formula	space group	case	method	calculated band gap [eV]	measured
FeSi-type cobalt monogermanide	-	under biaxial strain of +1.5% in the (111) plane, other dimensions fixed	r²SCAN+rVV10	0.00	unstrained CoGe (P213): band gap = 0 eV (metallic, no gap)
Fe5Pd2Pt2	C2/m, #12	-	DFT (LDA)	0.00	-
FeRuSr2O6	C2/m, #12	uniaxial strain ε = -0.5% along [100]	hybrid DFT (HSE06)	1.47	-
Ag3Ge	Pm-3m, #221	-	DFT (PBEsol)	0.00	-
GaIn3PAs3	P3m1, #156	under biaxial strain of +1.5% in the (0001) plane, other dimensions fixed	hybrid DFT (HSE06)	0.44	-
Mg2YSbO6	R3	-	hybrid DFT (HSE06)	5.35	-
orthorhombic perovskite yttrium scandate	-	-	WC	4.44	YScO3 (amorphous): band gap = 6.0 eV (film)
LiSc2OsO6	P21/c	+1% biaxial strain in the (001) plane	evGW0@r²SCAN	2.17	-
TaNb2Ni2Al7	Cm	at 4 GPa	SCAN	0.00	-
CoCl3 (cobalt(III) chloride)	R-3, #148	-	DD-RSH-CAM	4.39	-
TlSnAgS3	Cmcm, #63	-	hybrid DFT (HSE06)	0.98	-
HgCu2SiO4	Pmn21, #31	uniaxial strain ε = -1.5% along [010]	optB88-vdW	0.00	-